Compound & Space group & System & measured & Functional & Remark & Result \\
\hline
BaVO3 (barium vanadium oxide) & #65 & - & - & PBEsol+DMFT & - & largest lasting moment of a d shell in the paramagnet 0.452 μB; largest instantaneous moment of a d shell 1.594 μB; mass enhancement of the quasiparticles 1.687 \\
Cr7Sn & I4/mmm & - & - & GGA-PBEsol & doubtful & net magnetic moment 0.23 μB per atom \\
intermetallic V2Fe3Ni3 & #47 & - & - & r²SCAN & doubtful & density of states within about 0.2 eV of the Fermi level 0.552 states/eV per atom; spin polarisation near the Fermi level -88.99 %; largest spin moment on one atom 2.585 μB \\
sodium carbodiimide & #12 & ε_biax = -1% in the (001) plane & - & HSE & doubtful: the differences between the cells may be largely numerical noise or rounding & calculated band gap 4.24 eV \\
CdWN2 (cadmium tungsten nitride) & #194 & - & - & r²SCAN & - & elastic constant C33 304.4 GPa; elastic constant C44 40.05 GPa; Poisson's ratio (Hill average) 0.324; longitudinal speed of sound in a polycrystal 5.322 km/s; transverse speed of sound in a polycrystal 2.717 km/s; elastic Debye temperature 403.7 K \\
VSn2Se4Te2 & #156 & - & - & rev-vdW-DF2 & - & calculated band gap 0.00 eV \\
SnHfS2Se2 & #12 & - & - & r²SCAN+rVV10 & - & bulk modulus 32 GPa \\
Ti3Te2Se & C2/m & - & - & LDA & doubtful: it includes the strain energy of another functional's geometry & formation energy -0.88 eV per atom \\
Zr4SSe6Te & #156 & - & - & LDA & - & density of states within about 0.4 eV of the Fermi level 0.223 states/eV per atom \\
GaAl2P3 (gallium aluminum phosphide) & #9 & +2% strain applied along the [100] axis & - & r²SCAN & - & volume 20.6 Å³ per atom \\
La3Ni2N6 (lanthanum nickel nitride) & #139 & - & - & PET-OMat-S (machine-learned potential) & - & elastic constant C44 48.62 GPa; Poisson's ratio (Hill average) 0.341; longitudinal speed of sound in a polycrystal 5.689 km/s; transverse speed of sound in a polycrystal 2.795 km/s; elastic Debye temperature 393.7 K \\
MoNi3 & Pmmn & - & volume = 11.90 Å³/atom (diffraction) & LDA & - & volume 11.1 Å³ per atom \\
MgZnPbMnO6 & R3 & - & - & r²SCAN+rVV10 & - & mean electron effective mass 0.86 electron masses \\
NiAs-type scandium monotelluride & - & - & - & r²SCAN+rVV10 & - & bulk modulus 69 GPa \\
intermetallic WCo2Ni & #123 & +2.4% strain applied along the [001] axis & - & SevenNet-0 (machine-learned potential) & - & volume 11.8 Å³ per atom \\
YGaI2Cl2 & P-1 & +1% biaxial strain in the (001) plane & - & r²SCAN+rVV10 & - & energy relative to the unstrained cell 0.390 meV/atom; mean in-plane stress, positive in tension 0.199 GPa \\